First-principles data

La2NiO4 (P42/ncm) was studied in r²SCAN+U, where its V/N equals 13.7 Å3/atom. Experiment gives it a volume of 13.51 Å³/atom (diffraction). Within r²SCAN+U, O13Sr2Ti6 (#12) is found to have a crystallographic density Dx of 4.28 g/cc and an energy above the convex hull of competing phases of 16 meV per atom. Within r2SCAN, PuVSi3 (P63/mmc) is found to have a shear modulus G of 94 GPa and a tensile modulus of 224 GPa. Cr3AlC2 MAX phase (P63/mmc) was studied in PBEsol, where its largest local moment equals 0.55 Bohr magnetons, its spontaneous magnetization equals 0.24 T, its magnitude of the spin polarization at the Fermi level equals 9 % and its ferromagnetic stabilization energy relative to the lowest competing magnetic order equals 10 meV per magnetic atom. In3Te4 (#166) was studied in r²SCAN, intrinsic part, bands filled at 300 K, where its r2SCAN spin Hall conductivity with spin polarization parallel to the spin current equals 7 ħ/e S/cm and its r2SCAN SHC equals 14 ħ/e S/cm. The (110) facet of AuOSc3 (#74) was studied in r2SCAN, where its specific surface energy equals 1.70 J/m^2. AlCdSbSe (#31) (temperature: 300) was studied in r²SCAN+rVV10, where its lattice thermal conductivity along the most conductive direction at 300 K (BTE, r2SCAN) equals 7.58 W m⁻¹ K⁻¹, its κL (avg., isotopically pure, 300 K, r2SCAN-BTE) equals 6.21 W m⁻¹ K⁻¹, its four-phonon scattering fraction for heat-carrying modes at 300 K from the Boltzmann transport equation with r2SCAN equals 17.6 %, its Λ50 at 300 K (phonon BTE, r2SCAN) equals 154.3 nm, its κL along a at 300 K (BTE, r2SCAN) equals 7.58 W m⁻¹ K⁻¹ and its BTE-calculated b-direction phonon thermal conductivity κph at 300 K in r2SCAN equals 4.75 W m⁻¹ K⁻¹. Within r²SCAN+rVV10, CrB-type AlZr is found to have a spectral width of the hyperbolic region of 0.00 eV, a metric chroma (C*) of 3, a L* of 74, a CIELAB a* of 2, a yellowness (b*) of 2 and a smallest principal value of ħω_p of 3.31 eV. MnO3Zr (#148) was studied in HSE06, where its theoretical minimum direct band gap equals 4.57 eV and its theoretical Eg^SOC equals 4.48 eV. Within r²SCAN+rVV10, Nb2O4Sr (#57) is found to have a net spin moment of 0.00 μ_B/atom. The (100) facet of Ag2CdS2Se2Sn (#5) was studied in r2SCAN, where its valence band maximum below the vacuum level equals 5.43 eV. Hf2NZn (#194) was studied in r2SCAN, where its net spin moment equals 0.00 μ_B/atom. The (100) facet of Cu2SSe3SiZn (#1) was studied in r²SCAN+rVV10, where its specific surface energy equals 0.62 J/m^2. Within r²SCAN+U, strontium copper titanate (#204) is found to have a ΔHf of -2.58 eV/atom. Within G₀W₀@HSE06, CdO4Zn3 (#156) (start: HSE06, carriers: electrons) is found to have a minimum eigenvalue of the G0W0 electron effective mass tensor of 0.20 mₑ, a G0W0 electron effective mass along the heaviest direction of 0.23 mₑ, an assured G0W0 electron DOS effective mass of 0.21 mₑ, a G₀W₀ conduction-band complexity factor of 1 and an assured G₀W₀ conduction-band complexity factor of 1. Within Meep, on r²SCAN+rVV10, AsNiSc2 (#11) (gap: HSE06, wavelength: 193, period: 100, width: 30, height: 150) is found to have a 193 nm extinction ratio as a wire-grid polarizer of 19.3 dB and a transmission of the wire grid at 193 nm of 28 %. Be3Ta2Zn (#194) was studied in r²SCAN+rVV10, where its ΔHf equals -0.20 eV/atom. Within r²SCAN+U, the (10-1) surface of NiMnIn2O6 (P21/c) is found to have a specific surface energy of 1.58 J/m^2. Within r²SCAN with the coupling to phonons, NbTcAl (P4/nmm) is found to have a Sommerfeld constant γ from r2SCAN of 3.51 mJ/(mol K²). Within HSE06, Ge2Mg6Si (#71) is found to have a largest principal value of the lattice thermal conductivity tensor at 300 K (HSE06, phonon BTE) of 6.76 W m⁻¹ K⁻¹. The (110) facet of LiO8Tl5 (#216) was studied in r2SCAN, where its specific surface energy equals 0.67 J/m^2. Within HSE06, Ba2WO5 (Pnma) (remark: without LO-TO splitting) is found to have a top zone-centre optical mode of 864 cm^-1. Within r2SCAN, Sc5Si2Te2 (Cmcm) is found to have a direction-averaged CLTE at 300 K (full QHA with r2SCAN) of 14.4 10⁻⁶/K, a proportion of the positive part of the thermal expansion coefficient α at 300 K cancelled by phonons with Grüneisen parameter γ < 0, from the r2SCAN functional of 0.00 % and an absolute deviation of the average CLTE at 300 K from 21 × 10⁻⁶/K, calculated with r²SCAN of 7.8 10⁻⁶/K. BCl12Sc7 (#146) was studied in r2SCAN, where its largest local moment equals 0.32 Bohr magnetons and its spontaneous magnetization equals 0.00 T. Within Boltzmann equation in r²SCAN+rVV10, Be2CuGaTe4 (#82) (temperature: 300) is found to have a direction-averaged lattice contribution to the thermal conductivity at 300 K from Boltzmann transport theory at the r2SCAN level of 19.03 W m⁻¹ K⁻¹, a minimum principal component of κph(300 K) from the BTE at the r²SCAN level of 17.86 W m⁻¹ K⁻¹, an anisotropy factor κ_lat(max)/κ_lat(min) at T = 300 K from the BTE with the r2SCAN meta-GGA of 1.10, an average frequency-normalised phonon broadening at 300 K from r2SCAN including dispersion interactions of 0.7 % and a relative coherence contribution to the lattice thermal conductivity at 300 K (BTE, r2SCAN) of 0.27 %. AlHf3N (#63) (spin polarisation off) was studied in r2SCAN, where its theoretical bandgap equals 0.00 eV. Within HSE06, AlAsSZn (#160) (temperature: 300) is found to have a largest principal value of the lattice thermal conductivity tensor at 300 K (HSE06, phonon BTE) of 17.94 W m⁻¹ K⁻¹, an average lattice thermal conductivity without isotope scattering at 300 K from the Boltzmann transport equation using HSE06 of 18.47 W m⁻¹ K⁻¹, a four-phonon scattering fraction for heat-carrying phonons at 300 K (BTE, HSE06) of 11.0 %, a MFP below which phonons contribute 50% of κ_lat at 300 K (HSE06, BTE) of 188.8 nm, a lattice thermal conductivity along the a axis at 300 K from the Boltzmann transport equation with HSE06 of 17.94 W m⁻¹ K⁻¹ and a lattice contribution to the thermal conductivity along b at 300 K (Boltzmann transport, HSE06 hybrid functional) of 17.94 W m⁻¹ K⁻¹. Cr3Mg2ScSe8 (#166) was studied in r2SCAN, where its Λ50 at 300 K (phonon BTE, r2SCAN) equals 142.5 nm and its four-phonon scattering fraction for heat-carrying modes at 300 K from the Boltzmann transport equation with r2SCAN equals 5.9 %. Al2Nb3 (#127) was studied in r²SCAN+rVV10, where its shear modulus G equals 106 GPa and its tensile modulus equals 263 GPa. The (103) facet of CaCu2Si2 (#139) was studied in PBEsol, where its specific surface energy equals 1.27 J/m^2. Within r2SCAN, iron distannide (#140) is found to have a spectral width of the hyperbolic region of 0.00 eV, a metric chroma (C*) of 3, a L* of 84, a CIELAB a* of 0.00, a yellowness (b*) of -3 and a smallest principal value of ħω_p of 2.59 eV. HgMg3O4 (#31) was studied in HSE06, where its largest principal value of the lattice thermal conductivity tensor at 300 K (HSE06, phonon BTE) equals 14.18 W m⁻¹ K⁻¹ and its relative increase in HSE06 κph at T = 300 K with all elements monoisotopic equals 3.1 %.